According to PBE, PbCdTe2 (C2/m, monoclinic) has a Hill-averaged shear modulus G_H of 22.70 GPa and a polycrystalline Young's modulus (Hill) of 58.44 GPa.
According to PBEsol, Cs2GeSnBr2Cl4 (I4/mmm, tetragonal) has a calculated smallest direct gap of 0.249 eV.
At the PBE level, Sc5Al3N8 (Pm, monoclinic) shows a m_h* (harmonic average over directions) of 0.430 m_0.
According to HSE06+D3(BJ), Ag3Cu5O4 (Cm, monoclinic) (+3% biaxial strain in the (001) plane) has a calculated smallest direct gap of 1.393 eV.
According to HSE06@PBE, a 2D sheet of Mg2GeBr6 (on the lattice of Mg2SnBr6) has a calculated bandgap of 3.98 eV.
At the vdW-DF-cx level, MgPbO2 (P4mm, tetragonal) (remark: doubtful: it relaxed to a cell whose proportions differ from the given one's by over 8%) shows a bulk modulus B of 41 GPa.
At the PBEsol level, delafossite copper indium oxide (+2.25% biaxial strain in the (11-20) plane, other dimensions held) shows a wavenumber of the lowest-lying optical phonon at the Brillouin zone centre (negative if imaginary) of 123.4 cm-1.
According to PBE, GaNbCGe (R3m, rhombohedral) (on the lattice of GaVCGe) has a DOS near E_F (about ±0.2 eV) of 0.412 states/eV per atom and a Fermi-surface average of v_F of 6.547 10⁵ m/s.
At the r2SCAN level, alpha-quartz-type carbon dioxide (remark: without LO-TO splitting) shows an ω_max(Γ) of 1193 cm-1. Experiment gives CO2 (alpha-CO2 (cubic), Pa-3) a highest zone-centre phonon of 2344 cm⁻¹ (film, 65 K, infrared transmission spectroscopy).
At the PBEsol level, Ti2SiO6 (C2, monoclinic) (-3% uniaxial strain along [001]) shows a m_h* (harmonic average over directions) of 2.034 m_0.
According to MACE-MPA-0+D3(BJ) (machine-learned potential), CdHgTe2 (P3m1) (at 4 GPa) has a wavenumber of the lowest-lying optical phonon at the Brillouin zone centre (negative if imaginary) of 10.99 cm-1.
According to r2SCAN, Cs2AuGaI6 (P4/mmm, tetragonal) has a ρ of 5.431 g/cm³, a nearest-neighbor distance averaged over all atoms of 3.095 angstrom, a unit-cell parameter a of 5.816 angstrom, a lattice parameter c of 11.69 angstrom and an avg. NN distance at the Ga site (6 neighbors) of 2.854 angstrom.